First-principles data

Compound & Space group & Case & Functional & Calculated E_gap [eV] & expt. \\
\hline
C15H10O2 & No. 2 & at 3 GPa & non-SCC DFTB+LJ (tight binding) & 2.35 & - \\
Au2CuSb (gold copper antimonide) & No. 123 & - & GGA-PBEsol & 0.00 & - \\
VWS3Se & No. 156 & at 4 GPa & HSE06+D3(BJ) & 0.00 & - \\
intermetallic TiNbCo5Pt & No. 25 & - & rSCAN & 0.00 & - \\
Sn3Ge7 (tin germanide) & No. 119 & - & HSE & 0.00 & - \\
In4ZrTe4 (indium zirconium telluride) & No. 2 & +2% uniaxial strain along [001] & DFT-LDA & 0.00 & - \\
KSrCO3F & No. 187 & -3% biaxial strain in the (0001) plane, other dimensions held & GGA-PBEsol & 4.28 & unstrained KSrCO3F (P-6m2): optical gap 6.36 eV (single crystal, UV transmission cut-off wavelength) \\
CaYB2S6 & R-3 & at 2 GPa & TM & 0.00 & - \\
Ge2SeTe & No. 31 & - & HSE & 0.84 & - \\
C6Cl6 & P21/c & - & BEEF-vdW & 3.46 & - \\
AlN (aluminum nitride) & No. 194 & - & DFT-LDA & 1.90 & AlN (2H, P63mc): band gap 6.2 eV (300 K) \\
Ti2Re2S3Te5 & P3m1 & - & r2SCAN+rVV10 & 0.00 & - \\